monoclinic Cd₄SSe₂Te [No. 6] was studied in PET-MAD-S 1.6 (machine-learned potential), where its volume equals 29.4 Å³/atom. Al2PAs [P-4m2] was studied in GFN1-xTB (tight binding), where its volume equals 21.5 Å³/atom. 3R-copper indium oxide (under biaxial strain of +1.5% in the (0001) plane) was studied in PBE, where its volume equals 14.5 Å³/atom. As measured, unstrained CuInO2 (R-3m) has a volume of 13.60 Å³/atom (diffraction). Within PBE+D3(BJ), trigonal SnGe₃ [No. 156] is found to have a volume of 26.4 Å³/atom. tetragonal CePdGa₆ [No. 123] was studied in MACE-MPA-0 (machine-learned potential), where its volume equals 19.3 Å³/atom. Within r2SCAN, trigonal Ti₂MoCN₂ [No. 164] (uniaxial [11̄00] strain of +1.6%) is found to have a volume of 10.0 Å³/atom. GeSn2C3 [P3m1] (at 6 GPa) was studied in LDA, where its volume equals 13.5 Å³/atom. Within PBEsol, MgSc2ZrO6 [P4/mmm] is found to have a volume of 12.1 Å³/atom. Within PET-OMAD-S (machine-learned potential), cubic Sr₂CuWSe₆ [No. 225] is found to have a volume of 24.0 Å³/atom. Within PET-MAD-S 1.6 (machine-learned potential), cubic Pd₂AuBi [No. 225] is found to have a volume of 18.3 Å³/atom. monoclinic Pt₄GeSi₃ [No. 6] (under biaxial strain of -2.4% in the (100) plane) was studied in LDA, where its volume equals 14.8 Å³/atom. Within LDA, rhombohedral CdCl₂ (cadmium chloride) [No. 166] (uniaxial [11̄00] strain of +0.75%) is found to have a volume of 23.2 Å³/atom. In the lab, unstrained CdCl2 (R-3m) shows a volume of 24.94 Å³/atom (diffraction).